{"formula": "CdHgMgSe₃", "sg": "P3m1, #156", "xc": "PBEsol+D3(BJ)", "c33 [GPa]": 78.73, "c44 [GPa]": 11.87, "Poisson's ratio (Voigt–Reuss–Hill average)": 0.384, "longitudinal sound velocity vl (polycrystalline) [km/s]": 3.508, "shear sound speed (polycrystalline) [km/s]": 1.525, "Debye temperature from elastic constants [K]": 171.1}
{"formula": "Pb₃SSeTe", "sg": "P3m1, #156", "xc": "r²SCAN", "c33 [GPa]": 71.53, "c44 [GPa]": 43.06, "Poisson's ratio (Voigt–Reuss–Hill average)": 0.260, "longitudinal sound velocity vl (polycrystalline) [km/s]": 3.330, "shear sound speed (polycrystalline) [km/s]": 1.898, "Debye temperature from elastic constants [K]": 201.7}
{"formula": "MgGeN2", "sg": "R3m", "xc": "r²SCAN", "c33 [GPa]": 327.1, "c44 [GPa]": 48.57, "Poisson's ratio (Voigt–Reuss–Hill average)": 0.287, "longitudinal sound velocity vl (polycrystalline) [km/s]": 7.512, "shear sound speed (polycrystalline) [km/s]": 4.108, "Debye temperature from elastic constants [K]": 596.7}
{"formula": "indium(II) telluride (InTe)", "sg": "P6₃/mmc, #194", "xc": "PBE+D3(BJ)", "c33 [GPa]": 35.25, "c44 [GPa]": 8.83, "Poisson's ratio (Voigt–Reuss–Hill average)": 0.265}
{"formula": "wurtzite aluminium antimonide", "sg": "P6₃mc, #186", "xc": "GGA-PBE", "c33 [GPa]": 104.6, "c44 [GPa]": 23.02}
{"formula": "LiS₆Ti₃", "sg": "P3̄m1, #164", "xc": "GFN1-xTB (tight binding)", "remark": "doubtful: it relaxed to a cell whose proportions differ from the given one's by over 8%", "c33 [GPa]": 83.15, "c44 [GPa]": 4.86, "Poisson's ratio (Voigt–Reuss–Hill average)": 0.328}
{"formula": "C₂Cs₂Pd", "sg": "P3̄m1, #164", "xc": "GGA-PBEsol", "c33 [GPa]": 226.8, "c44 [GPa]": 4.14, "Poisson's ratio (Voigt–Reuss–Hill average)": 0.324}
{"formula": "alpha-aluminum trifluoride", "xc": "optB88-vdW", "c33 [GPa]": 182.6, "c44 [GPa]": 88.54, "Poisson's ratio (Voigt–Reuss–Hill average)": 0.000, "longitudinal sound velocity vl (polycrystalline) [km/s]": 6.391, "shear sound speed (polycrystalline) [km/s]": 4.519, "Debye temperature from elastic constants [K]": 661.9}
{"formula": "HfN₃Zr₂", "sg": "P3̄m1, #164", "xc": "GGA-PBEsol", "c33 [GPa]": 440.5, "c44 [GPa]": 206.8, "directionally averaged bare plasma frequency [eV]": 8.244, "Drude ħω_p (ab-plane component) [eV]": 8.352, "unscreened plasma frequency along c [eV]": 8.023, "directionally averaged resistivity–mean free path product [10⁻¹⁶ Ω m²]": 7.275}
{"formula": "BST 50/50 (BaSrTi₂O₆)", "sg": "P4/mmm, #123", "xc": "GGA-PBEsol", "c33 [GPa]": 332.4, "c44 [GPa]": 118.1, "Poisson's ratio (Voigt–Reuss–Hill average)": 0.239, "longitudinal sound velocity vl (polycrystalline) [km/s]": 7.689, "shear sound speed (polycrystalline) [km/s]": 4.504, "Debye temperature from elastic constants [K]": 646.1}
{"formula": "B₆TiW₂", "sg": "R3̄m, #166", "xc": "GGA-PBEsol", "c33 [GPa]": 414.4, "c44 [GPa]": 173.2, "Poisson's ratio (Voigt–Reuss–Hill average)": 0.246, "longitudinal sound velocity vl (polycrystalline) [km/s]": 7.291, "shear sound speed (polycrystalline) [km/s]": 4.233, "Debye temperature from elastic constants [K]": 683.5}
{"formula": "AlV₂", "sg": "P4₂/mnm, #136", "xc": "GGA-PBE", "c33 [GPa]": 271.5, "c44 [GPa]": 77.83}
{"formula": "BiF₄Li", "sg": "R3̄m, #166", "xc": "PBE+D3", "c33 [GPa]": 45.26, "c44 [GPa]": 28.52, "Poisson's ratio (Voigt–Reuss–Hill average)": 0.344, "longitudinal sound velocity vl (polycrystalline) [km/s]": 3.588, "shear sound speed (polycrystalline) [km/s]": 1.749, "Debye temperature from elastic constants [K]": 242.3}
{"formula": "AlCu₂GaO₄", "sg": "P3̄m1, #164", "xc": "r²SCAN", "c33 [GPa]": 557.0, "c44 [GPa]": 36.82}
{"formula": "gallium(III) phosphate (GaPO₄)", "sg": "I4̄, #82", "xc": "GGA-PBE", "c33 [GPa]": 56.37, "c44 [GPa]": 21.46, "Poisson's ratio (Voigt–Reuss–Hill average)": 0.201, "longitudinal sound velocity vl (polycrystalline) [km/s]": 4.254, "shear sound speed (polycrystalline) [km/s]": 2.604, "Debye temperature from elastic constants [K]": 342.5}
{"formula": "rubidium tetrachloroplatinate(II) (Rb₂PtCl₄)", "sg": "P4/mmm, #123", "xc": "GGA-PBE", "c33 [GPa]": 20.72, "c44 [GPa]": 6.07, "Poisson's ratio (Voigt–Reuss–Hill average)": 0.252, "longitudinal sound velocity vl (polycrystalline) [km/s]": 2.364, "shear sound speed (polycrystalline) [km/s]": 1.361, "Debye temperature from elastic constants [K]": 138.0}
{"formula": "tritin tetranitride (Sn₃N₄)", "sg": "P31c, #159", "xc": "GGA-PBEsol", "c33 [GPa]": 184.9, "c44 [GPa]": 42.39}
{"formula": "As₂B₂GaSb", "sg": "P3m1, #156", "xc": "r²SCAN", "c33 [GPa]": 236.2, "c44 [GPa]": 68.22, "Poisson's ratio (Voigt–Reuss–Hill average)": 0.192, "HV (empirical estimate) [GPa]": 11.36, "longitudinal sound velocity vl (polycrystalline) [km/s]": 5.982, "shear sound speed (polycrystalline) [km/s]": 3.692}
{"formula": "Bi₂GaLaO₆", "sg": "R3, #146", "xc": "GGA-PBE", "c33 [GPa]": 85.02, "c44 [GPa]": 38.29, "Poisson's ratio (Voigt–Reuss–Hill average)": 0.334, "longitudinal sound velocity vl (polycrystalline) [km/s]": 4.180, "shear sound speed (polycrystalline) [km/s]": 2.085, "Debye temperature from elastic constants [K]": 280.5}
{"formula": "BrCs₂I", "sg": "P4/mmm, #123", "xc": "RPBE", "c33 [GPa]": 19.27, "c44 [GPa]": 0.51}
{"formula": "CGe₂Pb₃", "sg": "P3m1, #156", "xc": "GGA-PBEsol", "c33 [GPa]": 92.52, "c44 [GPa]": 19.76}
{"formula": "hafnium(IV) selenide (HfSe₂)", "sg": "P6₃mc, #186", "case": "constrained to the HfS₂ lattice", "xc": "PBE+D3(BJ)", "c33 [GPa]": 117.8, "c44 [GPa]": 23.10, "Poisson's ratio (Voigt–Reuss–Hill average)": 0.278}
{"formula": "platinum(IV) selenide (PtSe₂)", "sg": "P3̄m1, #164", "case": "constrained to the PtS₂ lattice", "xc": "PBE+D3(BJ)", "c33 [GPa]": 153.7, "c44 [GPa]": 98.98, "experiment": "PtSe2 (layered, P-3m1): C33 = 31.8 GPa (film, low-frequency Raman and coherent phonon spectroscopy)"}
{"formula": "PbSc₂Te₄", "sg": "R3̄m, #166", "xc": "DFT-LDA", "c33 [GPa]": 53.50, "c44 [GPa]": 15.83, "Poisson's ratio (Voigt–Reuss–Hill average)": 0.267}
{"formula": "PbSnBr4", "sg": "R-3m", "xc": "r2SCAN+rVV10", "c33 [GPa]": 18.80, "c44 [GPa]": 6.78, "Poisson's ratio (Voigt–Reuss–Hill average)": 0.319}
{"formula": "Pb₇SiSn₂", "sg": "R3m, #160", "xc": "GGA-PBE", "c33 [GPa]": 52.02, "c44 [GPa]": 11.76, "Poisson's ratio (Voigt–Reuss–Hill average)": 0.310, "longitudinal sound velocity vl (polycrystalline) [km/s]": 2.554, "shear sound speed (polycrystalline) [km/s]": 1.341, "Debye temperature from elastic constants [K]": 130.3}
{"formula": "GeSi", "sg": "I4̄m2, #119", "xc": "GGA-PBEsol", "c33 [GPa]": 136.3, "c44 [GPa]": 66.98, "Poisson's ratio (Voigt–Reuss–Hill average)": 0.223, "HV (empirical estimate) [GPa]": 8.373, "longitudinal sound velocity vl (polycrystalline) [km/s]": 6.320, "shear sound speed (polycrystalline) [km/s]": 3.772}
{"formula": "Mg₃O₄Zn", "sg": "R3̄m, #166", "xc": "GGA-PBEsol", "c33 [GPa]": 333.2, "c44 [GPa]": 86.94}
{"formula": "MoS₈TaW₂", "sg": "P3m1, #156", "xc": "GFN1-xTB (tight binding)", "remark": "doubtful: it relaxed to a cell whose proportions differ from the given one's by over 8%", "c33 [GPa]": 86.56, "c44 [GPa]": 6.38, "Poisson's ratio (Voigt–Reuss–Hill average)": 0.302}
{"formula": "elemental selenium (Se)", "sg": "P3₁21, #152", "xc": "PBE+D4", "c33 [GPa]": 100.6, "c44 [GPa]": 40.57, "Poisson's ratio (Voigt–Reuss–Hill average)": 0.212, "longitudinal sound velocity vl (polycrystalline) [km/s]": 3.282, "shear sound speed (polycrystalline) [km/s]": 1.984, "Debye temperature from elastic constants [K]": 225.4, "experiment": "C33 = 74.1 GPa, C44 = 14.9 GPa (hexagonal, single crystal, 300 K), Poisson's ratio = 0.27 (from measured elastic constants, ultrasonic), longitudinal speed of sound = 3350 m/s (293 K), Debye temperature = 150 K (hexagonal); Se (amorphous): transverse speed of sound = 0.96 km/s (290 K)"}
{"formula": "HgSeTe₂Zn₂", "sg": "I4̄m2, #119", "xc": "r²SCAN", "c33 [GPa]": 67.56, "c44 [GPa]": 28.21, "Poisson's ratio (Voigt–Reuss–Hill average)": 0.315, "longitudinal sound velocity vl (polycrystalline) [km/s]": 3.486, "shear sound speed (polycrystalline) [km/s]": 1.812, "Debye temperature from elastic constants [K]": 197.5}
{"formula": "PtS₄Sn", "sg": "P3̄m1, #164", "xc": "optB88-vdW", "c33 [GPa]": 31.96, "c44 [GPa]": 14.40, "Poisson's ratio (Voigt–Reuss–Hill average)": 0.246}